Calculated properties

We ran PBEsol on ceria (CeO₂) and found that its unit-cell edge length a is 5.398 Å, its D_calc is 7.269 g/cm^3, its nearest-neighbor distance averaged over all atoms is 2.337 Å, its shortest O–neighbor distance in the first coordination shell is 2.337 Å and its distance from O to its farthest first-shell neighbor is 2.337 Å. Measurements on CeO2 (Fm-3m) find a = 5.41 Å (fluorite, X-ray diffraction) and a density of 7.22 g/cm³.
When O5 Ta1 V1 in Cm, no. 8 is calculated with PBE, the hole effective mass (harmonic mean over directions) is 2.224 m_e.
We ran r²SCAN on InGa3P4 in P3m1 and found that its conduction-band effective mass is 0.18 m_e.
When B2 ScRu in Pm-3m (+3% uniaxial strain along [110]) is calculated with SevenNet-l3i5 (machine-learned potential) (remark: without LO-TO splitting), the ω_max(Γ) is 195 cm^-1.
When ScOBiS2 in P4/nmm is calculated with r2SCAN+D3(BJ) (remark: doubtful: the k-points may have missed a band edge, or a crossing of bands), the calculated band gap Eg is 1.0 eV.
When CaZn3O4 in Amm2 (+2% biaxial strain in the (010) plane) is calculated with r²SCAN, the conduction-band effective mass is 0.25 m_e.
We ran PET-OMat-S (machine-learned potential) on ordered Ge₀.₂₅Si₀.₇₅ in P3m1, no. 156 (biaxially strained by +1% in the (101̄0) plane) (remark: without LO-TO splitting) and found that its ω_max(Γ) is 477 cm^-1. As measured, Ge0.25Si0.75 (diamond-type random alloy, Fd-3m) has a highest zone-centre phonon of 502 cm⁻¹ (film, 300 K, Raman scattering).
When Hf1 O6 Sr2 Zr1 in Fm3̄m, no. 225 (at 5 GPa) is calculated with PET-OMAD-S (machine-learned potential), the average volume per atom is 14 Å3/atom.
When Ni3 Ru3 Sc1 Zr1 in P4̄m2, no. 115 (-0.8% uniaxial strain parallel to [110]) is calculated with optB88-vdW, the electronic density of states near the Fermi level (within about 0.2 eV) is 1.001 states/eV per atom.
When Bi1 O6 Sc1 Sn2 in Imm2, no. 44 is calculated with PBE, the ΔEf is -1.6 eV atom⁻¹.
When Pb2SeTe in P4/mmm (+1.5% uniaxial strain along [110]) is calculated with PBE (remark: doubtful: the gap is so narrow that the bands may be inverted), the conduction-band effective mass is 0.14 m_e.
We ran PBE on 2H-LiNbS2 in P63/mmc (at 8 GPa) and found that its static relative permittivity is 14.